{"compound": "HfTiNi3W", "space_group": "R3m", "method": "DFT-r2SCAN", "average volume per atom [Å3/atom]": 14.1}
{"compound": "2H-BaNiO3", "space_group": "P63/mmc", "system": "+2% biaxial strain in the (0001) plane", "method": "PET-OMAD-S (machine-learned potential)", "average volume per atom [Å3/atom]": 13.4, "observed": "unstrained BaNiO3 (P63/mmc): volume 13.20 Å³/atom (diffraction)"}
{"compound": "Ga₄Al₃P₃Sb₄", "space_group": "R3m, rhombohedral", "method": "SOGGA11", "average volume per atom [Å3/atom]": 25.2}
{"compound": "Y3SnC", "space_group": "Pm-3m", "method": "optB88-vdW", "average DOS within approximately ±0.4 eV of the Fermi level [states/eV per atom]": 0.423}
{"compound": "V₂MoCr", "space_group": "Fm-3m, cubic", "system": "under uniaxial strain of +1.5% in the [110] direction", "method": "DFT-HSE06", "average DOS within approximately ±0.2 eV of the Fermi level [states/eV per atom]": 0.642, "average electron speed at the Fermi level [10⁵ m/s]": 6.342}
{"compound": "SrFeCoSi₂", "space_group": "I-4m2, tetragonal", "system": "(001) biaxial strain, ε = +2.25%", "method": "MS-B86bl", "average volume per atom [Å3/atom]": 17.3}
{"compound": "Rb₄BeAs₂", "space_group": "R-3m, rhombohedral", "system": "fixed Cs₄BeAs₂ cell", "method": "DFT-r2SCAN", "remark": "without LO-TO splitting", "ω_max(Γ) [1/cm]": 741}
{"compound": "BaCaPdO₄", "space_group": "P2/m, monoclinic", "method": "DFT (LDA)", "average volume per atom [Å3/atom]": 15.8}
{"compound": "Zr₃Ga", "space_group": "P6₃/mmc, hexagonal", "method": "DFT (LDA)", "enthalpy of formation [eV atom⁻¹]": -0.36}
{"compound": "B2Al2P3Sb", "space_group": "R3m", "method": "DFT-PBEsol", "average DOS within approximately ±0.2 eV of the Fermi level [states/eV per atom]": 0.255}
{"compound": "RbVOBrCl₃", "space_group": "P1, triclinic", "method": "DFT-HSE06", "remark": "doubtful", "electron effective mass [mₑ]": 3.90}
{"compound": "RhNiCuGa", "space_group": "F-43m, cubic", "method": "RPA@r²SCAN", "enthalpy of formation [eV atom⁻¹]": -0.37}
{"compound": "In₅As₃SO₂", "space_group": "Pmm2, orthorhombic", "system": "under uniaxial strain of +1.6% in the [100] direction", "method": "r²SCAN+rVV10", "average volume per atom [Å3/atom]": 25.9}
{"compound": "PdGa", "space_group": "Pm-3m, cubic", "method": "DFT-r2SCAN", "lattice parameter along the a axis [angstrom]": 3.077, "density [g/cm^3]": 10.04, "mean distance to the closest neighbouring atom [angstrom]": 2.665, "average bond length from Ga to its 8 closest atoms [angstrom]": 2.665}
{"compound": "Zn4S2SeTe", "space_group": "Cm", "method": "DFT-PBEsol", "average volume per atom [Å3/atom]": 22.0}
{"compound": "AgZn₄Al₂", "space_group": "C2/m, monoclinic", "method": "DFT-r2SCAN", "average volume per atom [Å3/atom]": 15.9}
{"compound": "BaCaPt₂O₆", "space_group": "Amm2, orthorhombic", "method": "r²SCAN+D3(BJ)-ATM", "harmonic average of the effective mass of holes over crystal directions [mₑ]": 2.147, "Γ-point frequency of the computational cell's topmost phonon branch [1/cm]": 680.6, "mixing energy relative to CaPtO₃ and BaPtO₃ in the Cmcm structure [meV atom⁻¹]": 33.33}
{"compound": "YZnPS", "space_group": "R-3m, rhombohedral", "method": "HSE06+D3(BJ)", "remark": "without LO-TO splitting", "ω_max(Γ) [1/cm]": 327}
{"compound": "MnSc2S2Se2", "space_group": "P1", "method": "DFT-PBEsol", "average volume per atom [Å3/atom]": 25.5}
{"compound": "Ca2ThS4", "space_group": "Cmmm", "system": "-3% uniaxial strain along [001]", "method": "DFT-r2SCAN", "energy relative to the unstrained structure [meV atom⁻¹]": 7.388, "applied uniaxial stress (σ > 0 for tension) [GPa]": -2.868}
{"compound": "Hf2S4Br3Cl", "space_group": "P1", "method": "DFT (LDA)", "calculated energy gap [eV]": 1.43}
{"compound": "Ti2Nb3CN4", "space_group": "P-6m2", "method": "rev-vdW-DF2", "average volume per atom [Å3/atom]": 10.7}
{"compound": "Zn₂HgSnS₄", "space_group": "Pmm2, orthorhombic", "method": "DFT-r2SCAN", "average DOS within approximately ±0.4 eV of the Fermi level [states/eV per atom]": 0.155, "Γ-point frequency of the computational cell's topmost phonon branch [1/cm]": 265.6}
{"compound": "Hg₄ZnS₄Te", "space_group": "Imm2, orthorhombic", "method": "DFT-PBEsol", "enthalpy of formation [eV atom⁻¹]": -0.28}
{"compound": "Cs2KCo3Se6", "space_group": "C2/m", "system": "-2.4% biaxial strain in the (100) plane", "method": "evGW0@r²SCAN", "calculated E_g (direct) [eV]": 1.639}
{"compound": "Cu₂Ga₂GeO₆", "space_group": "C2/m, monoclinic", "system": "9 GPa", "method": "optPBE-vdW", "calculated energy gap [eV]": 0.98}
{"compound": "Zn₆Ta₃VO₁₆", "space_group": "Cm, monoclinic", "method": "DFT-PBEsol", "average volume per atom [Å3/atom]": 11.8}
{"compound": "TaRuP", "space_group": "F-43m, cubic", "method": "DFT-PBEsol", "harmonic average of the effective mass of holes over crystal directions [mₑ]": 0.626, "Hill shear modulus [GPa]": 71.64, "modulus of elasticity (Hill average) [GPa]": 194.2, "C11 [GPa]": 291.3, "C12 [GPa]": 190.3}
{"compound": "Ga₃NPSb", "space_group": "P3m1, trigonal", "system": "4 GPa", "method": "DFT-r2SCAN", "average DOS within approximately ±0.2 eV of the Fermi level [states/eV per atom]": 0.149}
{"compound": "Y₂IrSi", "space_group": "Amm2, orthorhombic", "system": "under uniaxial strain of +1% in the [001] direction", "method": "HISS", "calculated energy gap [eV]": 0.00}
{"compound": "MgCaS₂", "space_group": "R-3m, rhombohedral", "method": "DFT (LDA)", "enthalpy of formation [eV atom⁻¹]": -1.95}
{"compound": "CsZnBiBr6", "space_group": "P312", "method": "DFT-PBEsol", "enthalpy of formation [eV atom⁻¹]": -1.15}